First-principles data

When a sheet of rhombohedral Bi2Se3 (space group R-3m) (1 layer) is calculated with LDA, the computed band-gap energy is 0.79 eV. In the lab, Bi2Se3 (tetradymite-type layered, R-3m) shows an optical gap of 0.52 eV (few layers, film, 6 layers, optical absorption).

We ran GGA-PBEsol on the (010) face of orthorhombic FeSb$_2$ (space group Pnnm) (d$_{slab}$ = 16.1 Å) (remark: doubtful) and found that its ⟨d$_{NN}$⟩ is 2.502 Å, its slab thickness between the outermost nuclei is 14.83 Å and its minimum nearest-neighbour distance is 2.426 Å.

When monoclinic InScN$_2$ (space group C2/m) is calculated with r²SCAN, the volume per atom is 12.1 Å^3/atom.

When a Sb substitutional on Te (SbTe) in ordered GaTe0.25Se0.25S0.5 (space group P3m1) (1 in 4) is calculated with r²SCAN+D4 (remark: doubtful: it includes the strain energy of another functional's geometry), the ΔE$_{sub}$ is 1.02 eV.

When $\mathrm{Al_{i}}$ (q = 0) in monoclinic Al$_4$GeO$_8$ (space group C2/m) (supercell of 26 atoms) is calculated with LDA, the total spin moment m$_s$ of the cell is 0.997 μ_B and the maximum site-projected spin moment is 0.123 μ_B.

When a sheet of In3Ga3S2Se4 (space group Cm) (1 layer) is calculated with r²SCAN+D3(BJ), the cleavage energy is 0.25 J/m^2.

When trigonal NbTaN$_2$ (space group P$\bar{3}$m1) is calculated with GGA-PBEsol, the computed band-gap energy is 0.00 eV.

When trigonal Sn$_3$S$_4$TeSe (space group P3m1) is calculated with GGA-PBE (remark: doubtful: it includes the strain energy of another functional's geometry), the energy relative to the composition-weighted average of Sn$_3$S$_4$Se$_2$ and Sn$_3$S$_4$Te$_2$ in their P3m1 forms is 0.100 meV per atom.

We ran r²SCAN+D3(BJ) on GaAlP2 (space group I-42d) and found that its E$_f$ is -0.62 eV/atom.

When orthorhombic Rh$_3$Zn$_3$Ti$_2$ (space group Fmmm) is calculated with GGA-PBE (remark: doubtful: it includes the strain energy of another functional's geometry), the E$_f$ is -0.50 eV/atom.

When the (110) surface of L10 FePt (space group P4/mmm) (5.7 Å film) is calculated with WC, the DOS within ~0.2 eV of E$_F$ is 1.020 states/eV per atom, the degree of spin polarisation around E$_F$ is -44.91 % and the maximum site-projected spin moment is 3.117 μ_B.

We ran LAK on tetragonal Mn$_2$PdNi (space group I4/mmm) (remark: not the ground state; doubtful: it includes the strain energy of another functional's geometry) and found that its energy relative to the composition-weighted average of NiMn and PdMn in their Pm$\bar{3}$m forms is 61.03 meV per atom.

When the (100) face of orthorhombic Zn$_5$S$_2$Se$_2$Te (space group Imm2) (d$_{slab}$ = 4.0 Å) is calculated with GGA-PBE, the electron affinity (EA) is 2.74 eV.

We ran HSE06@PBE on the (001) surface of KNaTe (space group Pnma) (9.4 Å film) and found that its computed minimum direct band gap is 2.470 eV.

We ran GGA-PBE on $\mathrm{V_{S}}$ (q = 0) in pyrite CuS$_2$ (supercell of 24 atoms) and found that its DOS within ~0.4 eV of E$_F$ is 0.537 states/eV per atom.

We ran PBE0@PBE on the (010) face of monoclinic SiGe$_2$N$_4$ (space group P2$_1$/m) (d$_{slab}$ = 6.0 Å) and found that its electron affinity (EA) is 3.97 eV.

When the (010) face of orthorhombic Pb$_3$S$_2$Se (space group Immm) (d$_{slab}$ = 12.0 Å) is calculated with GGA-PBEsol, the computed minimum direct band gap is 1.013 eV.

We ran PET-MAD-S 1.6 (machine-learned potential) on rhombohedral CdPbSSe (space group R3m) and found that its E$_f$ is -0.65 eV/atom.

When $\mathrm{N_{O}}$ (next to 2 Sn) in orthorhombic SnTi$_2$Ba$_3$O$_9$ (space group Cmm2) (5.56% N doping) is calculated with GGA-PBE, the total spin moment m$_s$ of the cell is 1 μ_B and the maximum site-projected spin moment is 0.625 μ_B.

When the (010) surface of orthorhombic CsPbBr3 (space group Pnma) (4.5 Å film) is calculated with GGA-PBEsol, the IP is 6.34 eV. Experimentally, CsPbBr3 (perovskite, Pnma) has an ionisation energy of 5.5 eV (film, ultraviolet photoelectron spectroscopy).

We ran PET-MAD-S 1.6 (machine-learned potential) on the (11$\bar{2}$0) face of rhombohedral Zn$_2$SSe (space group R3m) (d$_{slab}$ = 7.9 Å) and found that its surface energy is 0.46 J/m^2.

We ran GGA-PBE on monoclinic Be$_4$Ca$_2$As$_3$P (space group Cm) and found that its volumetric mass density is 3.564 g/cc, its ⟨d$_{NN}$⟩ is 2.410 Å, its unit cell dimension a is 15.07 Å, its length of lattice vector b is 3.847 Å, its unit cell dimension c is 6.662 Å and its angle β between the conventional lattice vectors a and c is 116.2 °.

When cubic IrMn$_2$Ge (space group F$\bar{4}$3m) is calculated with r²SCAN, the DOS within ~0.4 eV of E$_F$ is 0.886 states/eV per atom, the degree of spin polarisation around E$_F$ is -46.57 % and the maximum site-projected spin moment is 3.262 μ_B.

When Si4CSn3 (space group Pmm2) is calculated with GFN1-xTB (tight binding), the volume per atom is 21.1 Å^3/atom.